According to PBEsol, delta1-molybdenum mononitride (-1% uniaxial strain along [1-100]) has a cell parameter a of 2.826 Å, a c of 2.834 Å, a mass per unit volume of 9.258 g/cc, a mean nearest-neighbor separation of 2.160 Å, a minimum first-shell distance around Mo of 2.160 Å and a maximum first-shell Mo–neighbour separation r_max of 2.168 Å. In the lab, unstrained MoN (WC type, P-6m2) shows a = 2.86, c = 2.804 Å. In the lab, unstrained MoN (hexagonal) shows a density of 9.2 g/cm³ (298 K). At the PBEsol level, tetragonal ordered Cd0.2Zn0.8Te (space group I-4m2) (at 6 GPa) shows a relative volume variation of -9.354 %. According to PBEsol, trigonal Pb2S3SeZn2 (space group P3m1) has a volume of 26.2 Å^3/atom. At the PBEsol level, a sheet of MoS2 shows a CBM depth below vacuum of 4.15 eV. According to LDA, cubic FeI6Pb2 (space group Fm-3m) (remark: doubtful) has a density of states N(E) averaged over approximately E_F ± 0.2 eV of 0.395 states/eV per atom. At the HSE06 level, rhombohedral chromium sesquisulfide (Cr2S3) (space group R-3) shows a calculated electronic band gap of 1.27 eV. When it is measured, the band gap is 0.98 eV (powder, UV-Vis absorption). At the rVV10 level, trigonal B4In2N5P (space group P3m1) shows a density of states N(E) averaged over approximately E_F ± 0.4 eV of 0.329 states/eV per atom. At the PBE0@PBE level, tetragonal GeHfO8Si2 (space group I-4m2) (+0.8% biaxial strain in the (001) plane) shows a calculated electronic band gap of 3.55 eV. According to PBEsol, orthorhombic niobium dioxide (NbO2) (space group Imma) has a mass per unit volume of 4.048 g/cc, a mean nearest-neighbor separation of 1.931 Å, a cell parameter a of 4.121 Å, a unit-cell parameter b of 6.792 Å, a c of 7.323 Å and an average distance from the Nb site to its 5 nearest neighbors of 1.983 Å. Experiment gives NbO2 (tetragonal, I41/a) a density of 5.9 g/cm³ (theoretical density). According to HSEsol, a 2D sheet of copper iodide (CuI) (+3% uniaxial strain in its plane, at right angles to a shortest lattice vector, other dimensions held) has a CBM depth below vacuum of 2.45 eV. At the r2SCAN level, monoclinic B6NP5 (space group Cm) shows a cell parameter a of 5.377 Å, a unit-cell parameter b of 9.321 Å, a c of 5.372 Å, a mass per unit volume of 3.053 g/cc, a mean nearest-neighbor separation of 1.801 Å and a conventional unit cell angle β of 109.2 degrees. According to rigid-ion Morse (force field), Zr3GeO8 (space group C2/m) has a volume of 11.9 Å^3/atom. When Zr3GeO8 (I-42m) is measured, the volume is 10.91 Å³/atom (diffraction). At the r2SCAN level, B27 titanium monosilicide shows a density of states N(E) averaged over approximately E_F ± 0.4 eV of 0.359 states/eV per atom. At the PBE level, cinnabar-type mercuric telluride shows a volume of 33.0 Å^3/atom. In experiments on HgTe (F-43m), the volume is 33.85 Å³/atom (diffraction). At the PBE level, monoclinic O8TiV2W (space group P2/m) (+1.5% uniaxial strain along [001]) shows a maximum first-shell W–neighbour separation r_max of 2.018 Å and an average lateral strain of -0.544 %. According to PBE, cubic CFe3Ga (space group Pm-3m) (spins ferromagnetic) (remark: doubtful) has a total magnetic moment per atom of 0.74 μ_B/atom. At the PET-OMat-S (machine-learned potential) level, trigonal AlAs2Ga3P2 (space group P3m1) shows an E_f of -0.41 eV atom⁻¹. According to PBEsol, rhombohedral C2TiWZr (space group R3m) has a volume of 12.6 Å^3/atom. At the PBE+D3(BJ) level, orthorhombic AlAsGaN (space group Pmm2) (-1% uniaxial strain along [001]) shows a volume of 16.2 Å^3/atom. According to PBEsol, cubic potassium magnesium trifluoride (KMgF3) (space group Pm-3m) (on the lattice of KMnF3) has a calculated electronic band gap of 5.93 eV. At the HSE06@PBE level, a 2D sheet of lead(II) sulfide (PbS) shows a calculated lowest direct band-gap energy E_dir of 2.103 eV. At the r2SCAN level, Li2MnV3O8 (space group R3m) shows a maximum local spin moment of 4.228 μ_B. At the PBEsol level, orthorhombic F4GaNa (space group Cmcm) shows an E_f of -2.63 eV atom⁻¹. At the MACE-MPA-0 (machine-learned potential) level, tetragonal CdMg2O4Zn (space group I4/mmm) shows a polycrystalline shear modulus in the Voigt-Reuss-Hill approximation of 69.32 GPa, a Hill-averaged Young's modulus of 179.1 GPa, a max. Γ phonon freq. (computed cell) of 549.1 cm^-1 and an energy measured from that of the P4mm ordering with an unlike-pair fraction of 29% of 17.50 meV per atom. At the MS2 level, rhombohedral trinickel disulfide (Ni3S2) (space group R32) (-2.4% uniaxial strain along [11-20]) shows a density of states N(E) averaged over approximately E_F ± 0.2 eV of 0.402 states/eV per atom, an E_strained − E_unstrained of 4.246 meV per atom and a uniaxial normal stress (compression negative) of -4.094 GPa. At the PBE level, stannite Cu2MnSnS4 (space group I-42m) shows a density of states N(E) averaged over approximately E_F ± 0.2 eV of 0.121 states/eV per atom, a spin polarisation of the electronic states near the Fermi level of 18.48 % and a maximum local spin moment of 3.951 μ_B. In experiments on Cu2MnSnS4 (I-42m), the ordered moment is 4.28 μB (single crystal, for Mn, 2 K, single-crystal neutron diffraction). At the MACE-MPA-0 (machine-learned potential) level, monoclinic Pt4Si3Ti (space group Pm) (-1.6% biaxial strain in the (010) plane) shows an E_strained − E_unstrained of 2.147 meV per atom and a mean in-plane normal stress in the tension-positive convention of -1.443 GPa. At the LDA level, GaAl3O6 (space group R3) (-1.5% biaxial strain in the (0001) plane) shows a volume of 8.4 Å^3/atom. At the PBEsol level, orthorhombic AlN2Y (space group Pmmn) shows a hole effective mass m_h* harmonically averaged over directions of 0.420 m_0. According to LDA, trigonal ordered AlSb0.25As0.75 (space group P3m1) has an E_f of -0.39 eV atom⁻¹. According to PBEsol, monoclinic LaO7ScSi2 (space group C2) has a mass per unit volume of 4.186 g/cc, a mean nearest-neighbor separation of 1.738 Å, a cell parameter a of 6.916 Å, a unit-cell parameter b of 8.779 Å, a c of 4.674 Å and a conventional unit cell angle β of 100.3 degrees. At the LDA level, tetragonal Ba2O6TiZr (space group P4mm) (on the lattice of Pb2ZrTiO6) shows a mean nearest-neighbor separation of 2.118 Å and an average distance from the Ba site to its 4 nearest neighbors of 2.750 Å.